DFT results

CsBi3Se5 (Pnma) by DFT (r2SCAN) → average volume per atom 33.4 Å^3/atom [measured: volume 32.86 Å³/atom (293 K, diffraction)]
α-sodium molybdate by r²SCAN0 → high-frequency dielectric constant 2.67
B2 LaMg (Pm-3m) by DFT (r2SCAN) → cohesive energy E_coh 2.95 eV atom⁻¹
vacancy-ordered double perovskite rubidium hexabromotellurate by AM05 → length of lattice vector a 11.020 Å [measured: a = 10.774 Å (synchrotron powder X-ray diffraction)]
normal spinel ZFO by DFT (r2SCAN) → bulk elastic modulus 183 GPa [measured: bulk modulus 174 GPa (powder, synchrotron X-ray diffraction in He or Ne)]
rock-salt YS (Fm-3m) by DFT (r2SCAN) → longitudinal acoustic velocity (vL) 5.88 km s⁻¹, shear-wave speed 3.18 km s⁻¹, Debye characteristic temperature 363 K [measured: longitudinal speed of sound 5794 m/s, or 5.794 km/s (NaCl type, polycrystal), transverse speed of sound 3.181 km/s (single crystal, isotropic average of ultrasonic single-crystal elastic constants), Debye temperature 387 K (NaCl structure, from elastic constants)]
Heusler Ru2TiSn (Fm-3m) by BEEF-vdW → average volume per atom 15.7 Å^3/atom
Ag6Mo10O33 (P-1) by PBE+D3 → high-frequency dielectric constant 5.42
hexagonal lanthanum(III) bromide by MS2 → E_f -2.12 eV atom⁻¹ [measured: formation enthalpy -904.3 kJ/mol (298.15 K, quoted from Cordfunke and Konings' critical assessment)]
berndtite (tin(IV) sulfide) (P-3m1) by B3LYP (remark: it relaxed far from the starting structure) → theoretical Eg 2.77 eV [measured: band gap 2.1 eV (berndtite)]
Rb2Cu2TiS4 (P42/mcm) by DFT (PBEsol) → E_f -1.09 eV atom⁻¹
Ba2TbNbO6 (I4/m) by PBE0 → ε(0) 45.2 [measured: Ba(Tb0.5Nb0.5)O3 (alloy, perovskite): static permittivity 39 (ceramic, at microwave frequencies)]
pyrochlore Y2Ti2O7 (Fd-3m), on the r2SCAN structure by TASK → theoretical smallest valence-to-conduction band separation at the same k-point 3.64 eV
Li3BO3 (P21/c) by DFT (r2SCAN) → E_f -2.42 eV atom⁻¹
titanium tin carbide MAX phase (P63/mmc) by revPBE+D3 → E_f -0.80 eV atom⁻¹
tetragonal CsPb2Br5, geometry: r2SCAN-rVV10 by G0W0@r²SCAN → theoretical smallest valence-to-conduction band separation at the same k-point 5.09 eV